Simulation summary

| crystal | symmetry | case | theory | remark | E_form [eV atom⁻¹] | observed |
|---|---|---|---|---|---|---|
| TaNb5Al7 | R3m, rhombohedral | - | SevenNet-l3i5 (machine-learned potential) | - | -0.3 | - |
| ordered Ge0.375Sn0.625 | Fmm2, orthorhombic | - | DFT-PBEsol | - | 0.0 | - |
| Rh8CoNi | P2/m, monoclinic | - | DFT (LDA) | doubtful: it includes the strain energy of another functional's geometry | 0.0 | - |
| MgNi3F8 | R-3m, rhombohedral | - | rev-vdW-DF2 | - | -2.2 | - |
| Pt2Ag5 | C2/m | - | MACE-MPA-0 (machine-learned potential) | - | 0.0 | - |
| Ba4Ag4ZnCoO4Se4 | Cmmm, orthorhombic | - | DFT-PBEsol | - | -1.3 | - |
| ZnPb3Se4 | Pm-3m, cubic | - | MACE-MPA-0 (machine-learned potential) | - | -0.4 | - |
| Y2FeC2 | C2/m, monoclinic | - | PET-OMat-S (machine-learned potential) | - | -0.4 | - |
| MoW5Ir4Ni2 | Cm, monoclinic | - | MACE-MPA-0 (machine-learned potential) | - | 0.0 | - |
| Y3GaSe2 | Immm, orthorhombic | - | optPBE-vdW | doubtful: it includes the strain energy of another functional's geometry | -1.5 | - |
| MgCo | Fd-3m, cubic | - | hybrid DFT (HSE06) | doubtful | -0.1 | - |
| RbCuFCl2 | I4/mcm | - | DFT (r2SCAN) | - | -1.7 | - |
| Li4LaSb3O8 | I4mm, tetragonal | - | SevenNet-0 (machine-learned potential) | - | -1.8 | - |
| MnFe3PtNi3 | P4mm, tetragonal | - | WC | doubtful: it includes the strain energy of another functional's geometry | 0.0 | - |
| Sc3PdNi2 | P4/mmm, tetragonal | - | rMS-RPBEl | doubtful: it includes the strain energy of another functional's geometry | -0.6 | - |
| TiRhPtZn | I-4m2, tetragonal | - | AM05 | doubtful: it includes the strain energy of another functional's geometry | -0.8 | - |
| PdSnSe4 | P2/m, monoclinic | sheet, 1 layer | r2SCAN+D3(BJ) | - | -0.3 | - |
| Ca2SnS2O2 | Pbam, orthorhombic | - | PBEsol+D3(BJ) | doubtful: it includes the strain energy of another functional's geometry | -1.9 | - |
| Hg4Zn2Se3Te2S | Cm, monoclinic | - | DFT-PBEsol | - | -0.3 | - |
| Cr2Pd5Pt | I4/mmm, tetragonal | - | MACE-MPA-0 (machine-learned potential) | not the ground state | -0.1 | - |
| zirconium trisulfide (ZrS3) | P21/m, monoclinic | - | r2SCAN+D3(BJ) | - | -1.5 | formation enthalpy -619.8 kJ/mol, or -1.606 eV/atom (powder, assessed value from Chemical Thermodynamics of Zirconium) |
| PdNb2Te4Se2 | Cm, monoclinic | - | r2SCAN-L | doubtful: it includes the strain energy of another functional's geometry | -0.6 | - |
| BaMnFeAs2 | I-4m2, tetragonal | - | PET-OMat-S (machine-learned potential) | doubtful: it relaxed to a cell whose proportions differ from the given one's by over 8% | -0.6 | - |
| Cs6AlSb3 | P21/m, monoclinic | - | PET-OMat-S (machine-learned potential) | - | -0.4 | - |
| BaCrS2 | P4/nmm, tetragonal | - | hybrid DFT (HSE06) | doubtful: it includes the strain energy of another functional's geometry | -1.6 | - |
| nickel molybdate (NiMoO4) | Cmcm, orthorhombic | - | optB88-vdW | doubtful: it includes the strain energy of another functional's geometry | -1.7 | NiMoO4 (C2/m): formation enthalpy -251.3 kcal/mol (298 K) |
| KLi2Sb | Pmmn | - | DFT-PBEsol | - | -0.6 | - |
| Mg3CdS3Se | Pmmm, orthorhombic | - | hybrid DFT (HSE06) | - | -1.3 | - |
| ordered Sn0.5Ge0.5O2 | Pmmm, orthorhombic | - | BEEF-vdW | doubtful: it includes the strain energy of another functional's geometry | -1.5 | - |
| LuSb5TeO12 | P1, triclinic | - | r2SCAN+rVV10 | doubtful: it includes the strain energy of another functional's geometry | -1.7 | - |
| LaBrI2 | Cmcm, orthorhombic | sheet, 1 layer | rVV10 | - | -2.0 | - |
| Pd3ZnIn2 | P4/mmm, tetragonal | - | r2SCAN+SOC | doubtful: it includes the strain energy of another functional's geometry | -0.6 | - |